Computed values

Within PBEsol, hexagonal TiMoSi$_{2}$ (P$\bar{6}$m2, No. 187) is found to have a formation energy of -0.44 eV/atom. Experiment gives Ta2N (P-31m) a formation enthalpy of -270.7 kJ/mol (298.15 K, combustion bomb calorimetry). Ta2N (P-31m) was studied in PET-OMAD-S (machine-learned potential), where its formation energy equals -1.08 eV/atom. In the lab, TiAl (P4/mmm) shows a formation enthalpy of -72.8 kJ/mol (298 K). Within PBE, orthorhombic TiAl (Pmmm, No. 47) (remark: doubtful: it includes the strain energy of another functional's geometry) is found to have a formation energy of -0.19 eV/atom. monoclinic YScNb$_{2}$O$_{8}$ (P2, No. 3) was studied in PBEsol, where its formation energy equals -3.22 eV/atom. Within PET-OMat-S (machine-learned potential), hexagonal PbSi$_{2}$ (P$\bar{6}$m2, No. 187) is found to have a formation energy of 0.38 eV/atom. Within PBE, trigonal Cd$_{2}$PCl (P3m1, No. 156) is found to have a formation energy of -0.41 eV/atom. Within PET-OMat-S (machine-learned potential), tetragonal FeCoPtNi (P4mm, No. 99) is found to have a formation energy of -0.06 eV/atom. orthorhombic TiW (Cmmm, No. 65) was studied in PBEsol (remark: doubtful: it includes the strain energy of another functional's geometry), where its formation energy equals -0.01 eV/atom.